First-principles data

MACE-MPA-0 (machine-learned potential) gives Sr$_2$PbO$_3$ (Immm) a V/N of 18.2 Å^3/atom. r2SCAN gives zinc-blende gallium(III) phosphide ((001)-plane biaxial strain: +0.8%) a V/N of 20.4 Å^3/atom. In the lab, unstrained GaP (F-43m) shows a volume of 20.24 Å³/atom (diffraction). GFN1-xTB (tight binding) gives wurtzite boron monophosphide ((0001)-plane biaxial strain: +2%) a V/N of 12.4 Å^3/atom. In the lab, unstrained BP (F-43m) shows a volume of 11.77 Å³/atom (diffraction). PET-OMat-S (machine-learned potential) predicts that Y2C (R-3m) (+1.5% biaxial strain in the (0001) plane) has a V/N of 23.4 Å^3/atom. Measurements on unstrained Y2C (R-3m) find a volume of 22.71 Å³/atom (diffraction). PET-OMat-S (machine-learned potential) predicts that Ca3GeAs (Pm-3m) has a V/N of 33.4 Å^3/atom. r2SCAN gives LiAg (P4/mmm) (3:3 superlattice) a V/N of 17.3 Å^3/atom. As measured, LiAg (Pm-3m) has a volume of 15.90 Å³/atom (diffraction). rev-vdW-DF2 gives barium lithium fluoride (Pm$\bar{3}$m) (pressure: 4 GPa) a V/N of 12.2 Å^3/atom. LAK predicts that half-Heusler LuNiSb (F$\bar{4}$3m) has a V/N of 21.0 Å^3/atom. Measurements on LuNiSb (F-43m) find a volume of 20.04 Å³/atom (diffraction). LDA predicts that rock-salt strontium sulphide (Fm$\bar{3}$m) (uniaxial strain ε = +1.2% along [111]) has a V/N of 25.9 Å^3/atom. Experimentally, unstrained SrS (Fm-3m) has a volume of 27.26 Å³/atom (diffraction). r2SCAN gives Ba$_2$CaN$_2$ (I4/mmm) a V/N of 25.9 Å^3/atom. PET-OMAD-S (machine-learned potential) gives rutile-type zinc difluoride ((001)-plane biaxial strain: +2%) a V/N of 11.9 Å^3/atom. Experiment gives unstrained ZnF2 (P42/mnm) a volume of 11.56 Å³/atom (diffraction). PBE predicts that hexagonal rhenium diboride (P6$_3$/mmc) (pressure: 8 GPa) has a V/N of 9.0 Å^3/atom. Experiment gives ReB2 (P63/mmc) at ambient pressure a volume of 9.08 Å³/atom (diffraction). PBEsol predicts that HfSiC$_2$ (P3m1) (uniaxial strain ε = -0.8% along [1$\bar{1}$00]) has a V/N of 13.0 Å^3/atom. optB86b-vdW gives CuIr (P4/mmm) a V/N of 13.2 Å^3/atom. BKS (force field) gives β-cristobalite SiO2 (I-42d) (+2.25% biaxial strain in the (001) plane) (remark: doubtful) a V/N of 17.1 Å^3/atom. Experimentally, unstrained SiO2 (P3221) has a volume of 12.56 Å³/atom (298 K, diffraction). LAK predicts that CuAu-ordered In$_{0.5}$Ga$_{0.5}$P (P$\bar{4}$m2) ((001)-plane biaxial strain: -1.5%) has a V/N of 23.3 Å^3/atom. r2SCAN predicts that rock-salt YAs (Fm-3m) has a V/N of 24.7 Å^3/atom. In experiments on it, the volume is 24.21 Å³/atom (diffraction). PET-OMAD-S (machine-learned potential) gives YAg2Al (Fm-3m) a V/N of 19.1 Å^3/atom. r2SCAN gives MoPt$_2$ (Immm) a V/N of 15.1 Å^3/atom. In the lab, MoPt2 (Immm) shows a volume of 14.77 Å³/atom (diffraction). PET-MAD-S 1.6 (machine-learned potential) predicts that rock-salt ScN (Fm-3m) has a V/N of 11.2 Å^3/atom. Experiment gives it a volume of 10.94 Å³/atom (diffraction). LDA gives zinc-blende aluminium arsenide a V/N of 22.4 Å^3/atom. When it is measured, the volume is 22.67 Å³/atom (diffraction). PBEsol gives SrGaGeH (P3m1) ((0001)-plane biaxial strain: +2%) a V/N of 19.0 Å^3/atom. MACE-MPA-0 (machine-learned potential) predicts that WNbMo2 (P2/m) has a V/N of 16.4 Å^3/atom. PBEsol gives Li2CaGeO4 (I-42m) (+3% biaxial strain in the (001) plane) a V/N of 11.0 Å^3/atom. Experiment gives unstrained Li2CaGeO4 (I-42m) a volume of 10.89 Å³/atom (diffraction). r²SCAN+D3(BJ) predicts that GaAlO$_3$ (R3m) ((0001)-plane biaxial strain: +0.5%) has a V/N of 9.9 Å^3/atom. Stillinger-Weber (force field) gives sphalerite zinc(II) selenide ((110)-plane biaxial strain: +2%) a V/N of 23.3 Å^3/atom. In the lab, unstrained ZnSe (F-43m) shows a volume of 22.76 Å³/atom (diffraction). WC predicts that Zn$_2$Pb (Fm$\bar{3}$m) has a V/N of 23.3 Å^3/atom. r2SCAN predicts that CsCl-type ScRu has a V/N of 16.4 Å^3/atom. Experiment gives it a volume of 16.43 Å³/atom (diffraction). GFN1-xTB (tight binding) predicts that carbon (R$\bar{3}$m) ((0001)-plane biaxial strain: +2.4%) has a V/N of 9.0 Å^3/atom. Measurements on unstrained C (Fd-3m) find a volume of 5.67 Å³/atom (323 K, diffraction). optB88-vdW gives wurtzite zinc telluride (P6$_3$mc) a V/N of 30.2 Å^3/atom. In experiments on it, the volume is 27.59 Å³/atom (diffraction). PET-OMAD-S (machine-learned potential) predicts that NaLiO (F-43m) has a V/N of 11.5 Å^3/atom. PBEsol gives TiMo (P2$_1$/m) a V/N of 15.5 Å^3/atom.